DFT results

tetragonal CoPtTi6 (space group I4/mmm, tetragonal) ((001) in-plane biaxial strain of +2%) was studied in r2SCAN+SOC (remark: doubtful: the average over energy may be far from the value at the Fermi level itself, and can even change the other way), where its density of states N(E) averaged over approximately E_F ± 0.2 eV equals 1.229 states/eV per atom. tetragonal Bi3Cd4Cs (space group P4/mmm, tetragonal) (at the lattice parameters of RbCd4Bi3) was studied in HSE06, where its density of states N(E) averaged over approximately E_F ± 0.2 eV equals 0.098 states/eV per atom. Within vdW-DF-cx, orthorhombic Ge3SiSn4 (space group Pmm2, orthorhombic) is found to have a density of states N(E) averaged over approximately E_F ± 0.2 eV of 0.099 states/eV per atom. tetragonal IrO4Pb2 (space group I4/mmm, tetragonal) was studied in OFR2, where its density of states N(E) averaged over approximately E_F ± 0.2 eV equals 0.527 states/eV per atom. Within LDA, rhombohedral Fe3Ta2V (space group R-3m, rhombohedral) (moments aligned in the same direction) is found to have a density of states N(E) averaged over approximately E_F ± 0.2 eV of 1.470 states/eV per atom, a degree of spin polarisation around E_F of -10.77 % and a largest on-site spin moment of 0.340 μB. Within OFR2, TaPt6Sn (space group P4/mmm) is found to have a density of states N(E) averaged over approximately E_F ± 0.2 eV of 0.522 states/eV per atom. Within r2SCAN, Mn3Fe2Ni2 (space group R3m) is found to have a density of states N(E) averaged over approximately E_F ± 0.2 eV of 1.490 states/eV per atom. rhombohedral CuInSTe (space group R3m, rhombohedral) was studied in WC, where its density of states N(E) averaged over approximately E_F ± 0.2 eV equals 0.286 states/eV per atom. Within PBEsol+SOC, Au6Al (space group R-3) is found to have a density of states N(E) averaged over approximately E_F ± 0.2 eV of 0.297 states/eV per atom. ZnPtSn (space group F-43m) was studied in r2SCAN, where its density of states N(E) averaged over approximately E_F ± 0.2 eV equals 0.361 states/eV per atom, its Fermi velocity averaged over the Fermi surface equals 11.48 10⁵ m/s, its polycrystalline shear modulus in the Voigt-Reuss-Hill approximation equals 24.71 GPa, its Young's modulus E in the Hill approximation equals 69.42 GPa, its second-order elastic constant C11 equals 145.9 GPa and its second-order elastic constant C12 equals 108.8 GPa. orthorhombic AlFe (space group Pnma, orthorhombic) was studied in PBEsol, where its density of states N(E) averaged over approximately E_F ± 0.2 eV equals 0.739 states/eV per atom, its degree of spin polarisation around E_F equals -40.28 % and its largest on-site spin moment equals 1.863 μB. In experiments on AlFe (Pm-3m), the ordered moment is 0 μB (for Fe). Within SOGGA, rhombohedral CoOSc2 (space group R-3m, rhombohedral) (ε_[0001] = -3%, uniaxial) is found to have a density of states N(E) averaged over approximately E_F ± 0.2 eV of 0.647 states/eV per atom, a Fermi velocity averaged over the Fermi surface of 3.380 10⁵ m/s, a strain energy of 7.621 meV/atom and a uniaxial normal stress (compression negative) of -6.325 GPa. Within TM, FeRh3 (space group P63/mmc) (remark: not the ground state) is found to have a density of states N(E) averaged over approximately E_F ± 0.2 eV of 1.265 states/eV per atom, a degree of spin polarisation around E_F of 29.66 % and a largest on-site spin moment of 3.031 μB. Within mBEEF, monoclinic NbSe6W2 (space group Cm, monoclinic) is found to have a density of states N(E) averaged over approximately E_F ± 0.2 eV of 0.396 states/eV per atom. Within vdW-DF3-opt1, HfZr2STe5 (space group Cm) (+1% biaxial strain in the (001) plane) is found to have a density of states N(E) averaged over approximately E_F ± 0.2 eV of 0.236 states/eV per atom. Within r2SCAN, monoclinic Al5IrNb2 (space group C2/m, monoclinic) is found to have a density of states N(E) averaged over approximately E_F ± 0.2 eV of 0.517 states/eV per atom. Within r2SCAN, orthorhombic NSiY3 (space group Cmcm, orthorhombic) is found to have a density of states N(E) averaged over approximately E_F ± 0.2 eV of 0.831 states/eV per atom. Within PBEsol, orthorhombic MoTa4Zr (space group Amm2, orthorhombic) is found to have a density of states N(E) averaged over approximately E_F ± 0.2 eV of 1.327 states/eV per atom. Within TM, β-SrSi2 (space group I41/amd) is found to have a density of states N(E) averaged over approximately E_F ± 0.2 eV of 0.270 states/eV per atom. infinite-layer CaCuO2 was studied in LAK, where its density of states N(E) averaged over approximately E_F ± 0.2 eV equals 0.181 states/eV per atom and its Fermi velocity averaged over the Fermi surface equals 6.589 10⁵ m/s. Within HSE06, tetragonal CeSi2 (space group I4_1/amd, tetragonal) is found to have a density of states N(E) averaged over approximately E_F ± 0.2 eV of 0.914 states/eV per atom. Within r2SCAN, RuPt6Ag3 (space group P3m1) (on the lattice of RuCo6Ag3) is found to have a density of states N(E) averaged over approximately E_F ± 0.2 eV of 0.846 states/eV per atom. Within PBEsol, tetragonal CaP2Pd4Si2Y (space group P4mm, tetragonal) (uniaxial strain ∥ [110]: +3%, transverse dimensions constant) is found to have a density of states N(E) averaged over approximately E_F ± 0.2 eV of 0.427 states/eV per atom, a strain energy of 7.290 meV/atom and a uniaxial normal stress (compression negative) of 4.641 GPa. orthorhombic LiMoOP (space group Pmma, orthorhombic) (+2.4% biaxial strain parallel to (100), zero out-of-plane strain) was studied in HSE06, where its density of states N(E) averaged over approximately E_F ± 0.2 eV equals 0.286 states/eV per atom.